Calculations on TaNbO5 [P21/m, monoclinic] (+1.5% (001) biaxial strain) with PBE yield an average volume per atom of 14.4 Å^3/atom.

Calculations on ordered Hf0.75Zr0.25O2 [Pmm2, orthorhombic] with MACE-MPA-0+D3(BJ) (machine-learned potential) yield an average volume per atom of 11.2 Å^3/atom.

With LAK, we obtain for RuCuAl4 [Cmmm, orthorhombic] (-1% (100) biaxial strain) a theoretical band-gap energy of 0.00 eV.

With PBEsol, we obtain for CoNi2Al3 [P4/mmm, tetragonal] (+2% (001) biaxial strain) an average volume per atom of 11.9 Å^3/atom.

With SevenNet-l3i5 (machine-learned potential), we obtain for PbSi4C5 [I-4, tetragonal] an average volume per atom of 11.7 Å^3/atom.

Calculations on HfZrSe2Te2 [P-3m1] (+1.5% biaxial strain in the (0001) plane) with r²SCAN+D3(BJ) yield a mean density of states in a window of roughly ±0.2 eV centred on EF of 0.204 states/eV per atom, an E(ε) − E(0) of 3.756 meV/atom and a mean biaxial stress (tension positive) of 1.523 GPa.

With LDA, we obtain for HfOS [P213] a theoretical direct gap Eg,dir of 3.350 eV.

Calculations on bcc Mo with PBE+SOC yield a mean density of states in a window of roughly ±0.2 eV centred on EF of 0.628 states/eV per atom and an average vF of 7.788 10⁵ m/s.

Calculations on SiGe [P3m1] (at 2 GPa) with PBE0 yield a theoretical band-gap energy of 1.65 eV. In experiments on Si0.5Ge0.5 (alloy, amorphous), the optical gap is 1.45 eV (film, hydrogenated a-Si,Ge:H, about 50 at.% Ge, glow discharge, Tauc plot).

With MACE-MPA-0 (machine-learned potential), we obtain for rock salt NiO (remark: not the ground state) an average volume per atom of 9.6 Å^3/atom. In experiments on it, the volume is 9.12 Å³/atom (diffraction).

With r²SCAN, we obtain for PdMg [P4/mmm, tetragonal] a min. optical phonon freq. at Γ (imag. as negative) of 238.4 cm-1.

With LDA, we obtain for ordered In0.75Ga0.25P [R3m, rhombohedral] (uniaxial [0001] strain of +3%, laterally clamped) (remark: doubtful: the gap is so narrow that the bands may be inverted) an electron band mass of 0.04 m0.

With LDA, we obtain for GaAl2AsSb2 [P3m1, trigonal] an average volume per atom of 26.1 Å^3/atom.

Calculations on BaSnHf2O6 [P4/mmm, tetragonal] with MACE-MPA-0 (machine-learned potential) yield a C44 of 57.00 GPa, a Poisson's ratio (Voigt–Reuss–Hill average) of 0.300, a speed of sound (longitudinal, polycrystalline) of 5.785 km s⁻¹, a polycrystalline shear wave velocity of 3.093 km s⁻¹ and an elastic Debye temperature θD of 421.1 K.

With PBEsol, we obtain for ScInSiGeO7 [P1] (+2.4% biaxial strain in the (001) plane, other dimensions held) a theoretical band-gap energy of 2.99 eV.

With PBE, we obtain for a sheet of VSSe (on the lattice of MoSSe) a total magnetic moment per atom of 0.33 μ_B/atom.

Calculations on GaB7P8 [Pmm2, orthorhombic] with r²SCAN+D3(BJ) yield a direction-averaged hole mass mh (harmonic mean) of 0.331 m0.

Calculations on Na3SbO3 [I-43m, cubic] (under 6 GPa) with PBEsol yield a unit-cell parameter a of 9.145 Å, a crystal density of 4.146 g/cc, an average nearest-neighbor distance ⟨dNN⟩ of 2.104 Å, a min. Sb–1NN distance of 1.946 Å, a longest Sb–X distance (X = first-shell neighbor) of 1.946 Å and a volume change of -10.14 %.

With PBE, we obtain for ordered Sn0.1Si0.4Ge0.5 [I-4m2, tetragonal] (-2.4% (001) biaxial strain) a lattice strain Δd/d0 of the (001) planes of 1.731 %.

With rVV10, we obtain for Sn4ZrSe10 [P-3m1] (remark: doubtful: it includes the strain energy of another functional's geometry) a formation energy per atom of -0.49 eV atom⁻¹.

With PBE, we obtain for TaSi3C2Ge2 [P3m1, trigonal] a formation energy per atom of 0.20 eV atom⁻¹.

With r²SCAN, we obtain for ordered HgTe0.5S0.5 [Fmmm, orthorhombic] a crystal density of 8.807 g/cc, an average nearest-neighbor distance ⟨dNN⟩ of 2.769 Å, a unit-cell parameter a of 7.344 Å, a b-axis lattice constant of 8.968 Å, a unit-cell edge length c of 12.85 Å and an average first-shell bond length around the Hg site of 3.286 Å.

With r²SCAN, we obtain for TeMoO6 [P4/mbm] (at 15 GPa) (remark: doubtful) an electron band mass of 0.19 m0.

With PW91, we obtain for CoPdSi2 [P21, monoclinic] (+2.4% [100] uniaxial strain) a theoretical band-gap energy of 0.00 eV.

With optB88-vdW, we obtain for bixbyite In2O3 [Ia-3] a theoretical direct gap Eg,dir of 0.908 eV. Measurements on it find an optical gap of 3.71 eV (bixbyite).

With WC, we obtain for Co2NiAl4 [Cm, monoclinic] a total magnetic moment per atom of 0.10 μ_B/atom.

With rev-vdW-DF2, we obtain for SnGe4STe4 [R3m, rhombohedral] (+2.4% (0001) biaxial strain) a unit-cell parameter a of 4.292 Å, a unit-cell edge length c of 52.07 Å, a crystal density of 5.707 g/cc, an average nearest-neighbor distance ⟨dNN⟩ of 2.863 Å, a min. Te–1NN distance of 2.881 Å and a longest Te–X distance (X = first-shell neighbor) of 3.218 Å.

Calculations on Li2PdO2 [Immm, orthorhombic] (+1% (100) biaxial strain) with PBE yield an average volume per atom of 10.8 Å^3/atom. Experiment gives unstrained Li2PdO2 (Immm) a volume of 10.41 Å³/atom (diffraction).

With GW (G0W0@PBEsol), we obtain for ZrTi3O8 [P-4m2] (-1.2% biaxial strain in the (110) plane) a theoretical band-gap energy of 3.65 eV.

With PW91, we obtain for a nanosheet of PtO2 (strained +1.6% along both in-plane axes) an IP of 7.18 eV.

Calculations on β-FeSe [P4/nmm, tetragonal] with PET-OMat-S (machine-learned potential) (remark: not the ground state; doubtful: it includes the strain energy of another functional's geometry) yield a formation energy per atom of -0.28 eV atom⁻¹. As measured, it has a formation enthalpy of -75.3 kJ/mol (298 K).

Calculations on ordered Mo0.5W0.5N [P-3m1, trigonal] with PBE yield a mean density of states in a window of roughly ±0.2 eV centred on EF of 0.450 states/eV per atom and an average vF of 7.200 10⁵ m/s.